{"formula": "tetragonal Bi1 Nb1 O6 Sr2", "sg": "P4/mmm", "xc": "MACE-MPA-0 (machine-learned potential)", "average volume per atom [A^3/atom]": 15.6}
{"formula": "hexagonal Re1 S1 Te1", "sg": "P63mc", "xc": "PBE+D3(BJ)", "average volume per atom [A^3/atom]": 19.8, "experiment": "Re1 S1 Te1 (F-43m): volume = 21.11 Å³/atom (296 K, diffraction)"}
{"formula": "tetragonal La1 O7 Ta2 Tl1", "sg": "P4/mmm", "xc": "PBEsol", "average volume per atom [A^3/atom]": 15.1}
{"formula": "orthorhombic Ga1 In1 P1 Sb1", "sg": "Pmm2", "xc": "PBE", "average volume per atom [A^3/atom]": 28.1}
{"formula": "tetragonal Mn1 Se1", "sg": "I-4m2", "case": "(110)-plane biaxial strain: -1.2%", "xc": "PBE", "average volume per atom [A^3/atom]": 24.3, "experiment": "unstrained Mn1 Se1 (P63mc): volume = 24.70 Å³/atom (diffraction)"}
{"formula": "orthorhombic Pt2 Si3 V1", "sg": "Pmc21", "case": "(001)-plane biaxial strain: +2%", "xc": "MACE-MPA-0 (machine-learned potential)", "average volume per atom [A^3/atom]": 14.8}
{"formula": "trigonal Cu1 Ga1 O1 Se1", "sg": "P3m1", "xc": "PBE+U", "average volume per atom [A^3/atom]": 17.0}
{"formula": "orthorhombic Ge7 Si1", "sg": "Pmm2", "xc": "r2SCAN", "average volume per atom [A^3/atom]": 22.4}
{"formula": "wurtzite GaN", "sg": "P63mc", "xc": "PBEsol", "average volume per atom [A^3/atom]": 11.4, "experiment": "volume = 11.52 Å³/atom (diffraction)"}
{"formula": "trigonal Cd7 S8 Zn1", "sg": "P3m1", "xc": "PET-OMat-S (machine-learned potential)", "average volume per atom [A^3/atom]": 25.4}
{"formula": "tetragonal O3 Sb1 Ti1", "sg": "P4mm", "xc": "PET-OMat-S (machine-learned potential)", "average volume per atom [A^3/atom]": 13.5}
{"formula": "monoclinic Hf1 O5 W1", "sg": "C2/m", "case": "Cm ordering, 86% unlike pairs", "xc": "PBEsol", "average volume per atom [A^3/atom]": 14.0}
{"formula": "ScGa2AlN4", "sg": "Pm", "case": "+1% uniaxial strain along [010]", "xc": "SevenNet-l3i5 (machine-learned potential)", "average volume per atom [A^3/atom]": 12.2}
{"formula": "monoclinic Sc4 Se1 Te5", "sg": "Cm", "case": "at a pressure of 4 GPa", "xc": "rev-vdW-DF2", "average volume per atom [A^3/atom]": 25.1}
{"formula": "tetragonal Hf1 O6 Zr2", "sg": "I4/mmm", "case": "at a pressure of 1.5 GPa", "xc": "PET-OMAD-S (machine-learned potential)", "average volume per atom [A^3/atom]": 10.7}
{"formula": "orthorhombic Ag3 Cu3 Sn2", "sg": "Pmm2", "case": "(001)-plane biaxial strain: -1%", "xc": "PBEsol", "average volume per atom [A^3/atom]": 16.1}
{"formula": "TiPtPd2Si4", "sg": "Pm", "case": "at 10 GPa", "xc": "PET-OMat-S (machine-learned potential)", "average volume per atom [A^3/atom]": 14.3}
{"formula": "tetragonal C1 N2 Ta4", "sg": "I4/mmm", "xc": "PBE", "average volume per atom [A^3/atom]": 12.1}
{"formula": "monoclinic Fe1 Ni1 Si2", "sg": "P21", "case": "(001)-plane biaxial strain: -4.5%", "xc": "MACE-MPA-0 (machine-learned potential)", "average volume per atom [A^3/atom]": 10.2}
{"formula": "hexagonal Au1 Pt1", "sg": "P-6m2", "case": "(0001)-plane biaxial strain: +2.25%", "xc": "PET-OMAD-S (machine-learned potential)", "average volume per atom [A^3/atom]": 16.2}
{"formula": "Fe3Mn6GeSi2", "sg": "P-3m1", "xc": "PBEsol", "average volume per atom [A^3/atom]": 10.8}
{"formula": "CdZn3S4", "sg": "P3m1", "xc": "PBE", "average volume per atom [A^3/atom]": 21.5}
{"formula": "layered perovskite Sr2RuO4", "case": "(001)-plane biaxial strain: -2.4%", "xc": "SevenNet-l3i5 (machine-learned potential)", "average volume per atom [A^3/atom]": 13.7, "experiment": "unstrained Sr2RuO4 (I4/mmm): volume = 13.56 Å³/atom (diffraction)"}
{"formula": "tetragonal Pt2 Si1", "sg": "I4/mmm", "case": "(110)-plane biaxial strain: +2.4%", "xc": "PET-MAD-S 1.6 (machine-learned potential)", "remark": "doubtful", "average volume per atom [A^3/atom]": 15.8, "experiment": "unstrained Pt2 Si1 (I4/mmm): volume = 15.49 Å³/atom (diffraction)"}
{"formula": "Ga3AlN4", "sg": "Cm", "case": "-1% biaxial strain in the (001) plane", "xc": "PET-OMat-S (machine-learned potential)", "average volume per atom [A^3/atom]": 11.3}
{"formula": "CuAu-type MgIn", "case": "(110)-plane biaxial strain: -2%", "xc": "PBE", "average volume per atom [A^3/atom]": 23.0, "experiment": "unstrained MgIn (P4/mmm): volume = 23.03 Å³/atom (diffraction)"}
{"formula": "CsCrP2Te7", "sg": "C2", "case": "-2% uniaxial strain along [100]", "xc": "PBE", "average volume per atom [A^3/atom]": 40.0}
{"formula": "cubic La1 Na1 O6 Ru2", "sg": "Fm-3m", "xc": "PBE", "average volume per atom [A^3/atom]": 12.1}
{"formula": "trigonal Hf1 Mo3 N4", "sg": "P-3m1", "xc": "SevenNet-0 (machine-learned potential)", "average volume per atom [A^3/atom]": 10.6}
{"formula": "monoclinic Ba1 K2 O4 Sn1", "sg": "C2/m", "case": "(100)-plane biaxial strain: +3.6%", "xc": "SevenNet-l3i5+D3(BJ) (machine-learned potential)", "average volume per atom [A^3/atom]": 18.4}
{"formula": "trigonal Al1 As3 In2", "sg": "P3m1", "xc": "PBEsol", "average volume per atom [A^3/atom]": 26.4}
{"formula": "rhombohedral Ga2 N5 Sc3", "sg": "R-3m", "xc": "PBE", "average volume per atom [A^3/atom]": 10.8}